Crystal & Space group & Case & Theory & Remark & Result & measured \\
\hline
Pb2LaNbO6 & Fm-3m & - & optB88-vdW & - & m_e* 0.29 mₑ & - \\
Sn & Pm-3m & - & PET-OMat-S (machine-learned potential) & - & frequency of the highest optical mode at Γ in the computed cell 110.3 cm-1 & - \\
rutile TiO2 & P4_2/mnm & biaxial ε_∥ = +0.75%, (001) plane & r2SCAN & - & E(ε) − E(0) 1.150 meV atom⁻¹; average in-plane stress (tensile positive) 2.819 GPa & - \\
rutile MoO2 & - & - & LAK & - & DOS within ~0.2 eV of E_F 0.304 states/eV per atom & - \\
Mg17La2 & P63/mmc & -3% biaxial strain in the (11-20) plane, other dimensions held & PET-MAD-S 1.6 (machine-learned potential) & - & E(ε) − E(0) 15.85 meV atom⁻¹; average in-plane stress (tensile positive) -3.629 GPa & - \\
NiAl2 & P-3m1 & - & PBEsol & - & lattice constant a 2.782 Å; length of lattice vector c 6.054 Å; crystallographic density D_x 4.612 g/cm3; average distance from each atom to its closest neighbor 2.453 Å & - \\
TiN & - & with the lattice vectors of HfN & SevenNet-0 (machine-learned potential) & - & B_0 102 GPa & unstrained TiN (cubic, Fm-3m): bulk modulus 325 GPa \\
Ge3Si3N8 & P-6 & biaxial ε_∥ = -0.75%, (0001) plane & PBE & - & m_e* 0.37 mₑ & - \\
Sr3CaCo2O6 & Cm & - & PBE+U & - & magnetic moment per atom 0.00 μB/atom & - \\
Zn5S3SeTe & R3m & -1.2% biaxial strain in the (0001) plane & PBE & - & lattice constant a 3.948 Å; length of lattice vector c 49.44 Å; crystallographic density D_x 4.699 g/cm3; average distance from each atom to its closest neighbor 2.393 Å; d_min(Zn–first shell) 2.335 Å; maximum distance from Zn to its first-shell neighbors 2.658 Å & - \\
CoAgCu & P3m1 & biaxial ε_∥ = -4.5%, (0001) plane & PBE & - & DOS within ~0.4 eV of E_F 0.738 states/eV per atom; maximum site-projected spin moment 1.606 μB; E(ε) − E(0) 61.05 meV atom⁻¹; average in-plane stress (tensile positive) -18.04 GPa & - \\
CoFe & Cmmm & -0.5% [001] uniaxial strain & SCAN & - & magnetic moment per atom 2.32 μB/atom & unstrained CoFe (CuZn type, Pm-3m): saturation moment per atom 2.35 μB (0 K, ordered state) \\
Be2Zn3S3Se2 & R3m & - & MACE-MPA-0+D3(BJ) (machine-learned potential) & - & B_0 79 GPa & - \\
MgCd3Zn4O8 & Cm & - & r2SCAN & doubtful: it includes the strain energy of another functional's geometry & formation energy from the elements -1.59 eV/atom & - \\
HgCd3S3Se & P3m1 & - & optB88-vdW & - & lowest optical-branch frequency at the BZ center (negative for an imaginary mode) 25.31 cm-1 & - \\
rock-salt CsCl & Fm-3m & - & LDA & without LO-TO splitting & ω_max(Γ) 114 cm-1 & CsCl (Pm-3m): highest zone-centre phonon 101 cm⁻¹ (film, far-infrared transmission) \\